Calculated properties

- MgP2 [#33]: r2SCAN+rVV10 lattice thermal conductivity along a at 300 K by the Boltzmann equation in r2SCAN 10.13 W/(m K), lattice thermal conductivity along b at 300 K by the Boltzmann equation in r2SCAN 10.80 W/(m K), lattice thermal conductivity along c at 300 K by the Boltzmann equation in r2SCAN 13.48 W/(m K), free path beyond which half of the heat is carried at 300 K by the Boltzmann equation in r2SCAN 128.6 nm, mean lattice thermal conductivity with one isotope of each element at 300 K by the Boltzmann equation in r2SCAN 11.58 W/(m K), share of the heat-carrying phonons' scattering that is by four-phonon collisions at 300 K by the Boltzmann equation in r2SCAN 8.1 %
- ordered Mg0.75Zn0.25O [#8]: r2SCAN lattice thermal conductivity along a at 300 K by the Boltzmann equation in r2SCAN 31.87 W/(m K), lattice thermal conductivity along b at 300 K by the Boltzmann equation in r2SCAN 41.52 W/(m K), lattice thermal conductivity along c at 300 K by the Boltzmann equation in r2SCAN 30.71 W/(m K), free path beyond which half of the heat is carried at 300 K by the Boltzmann equation in r2SCAN 66.6 nm, mean lattice thermal conductivity with one isotope of each element at 300 K by the Boltzmann equation in r2SCAN 37.13 W/(m K), share of the heat-carrying phonons' scattering that is by four-phonon collisions in r2SCAN at 300 K 4.5 %
- ilmenite-type ZnTiO3 [R-3]: r2SCAN lattice thermal conductivity along a at 300 K by the Boltzmann equation in r2SCAN 6.45 W/(m K), lattice thermal conductivity along b at 300 K by the Boltzmann equation in r2SCAN 6.45 W/(m K), lattice thermal conductivity along c at 300 K by the Boltzmann equation in r2SCAN 5.23 W/(m K), free path beyond which half of the heat is carried at 300 K by the Boltzmann equation in r2SCAN 32.6 nm, mean lattice thermal conductivity with one isotope of each element at 300 K by the Boltzmann equation in r2SCAN 6.09 W/(m K), share of the heat-carrying phonons' scattering that is by four-phonon collisions at 300 K by the Boltzmann equation in r2SCAN 14.0 %
- half-Heusler SnCoNb: r2SCAN lattice thermal conductivity along a at 300 K by the Boltzmann equation in r2SCAN 22.63 W/(m K), lattice thermal conductivity along b at 300 K by the Boltzmann equation in r2SCAN 22.63 W/(m K), lattice thermal conductivity along c at 300 K by the Boltzmann equation in r2SCAN 22.63 W/(m K), free path beyond which half of the heat is carried at 300 K by the Boltzmann equation in r2SCAN 56.7 nm, mean lattice thermal conductivity with one isotope of each element at 300 K by the Boltzmann equation in r2SCAN 23.34 W/(m K), share of the heat-carrying phonons' scattering that is by four-phonon collisions at 300 K by the Boltzmann equation in r2SCAN 3.1 %; vs measured: thermal conductivity 10.8 W/(m K) (polycrystal, 95% dense, 295 K, less the electrons' part, laser flash), thermal conductivity 9.8 W/(m K) (polycrystal, 323 K, less the electrons' part, laser flash)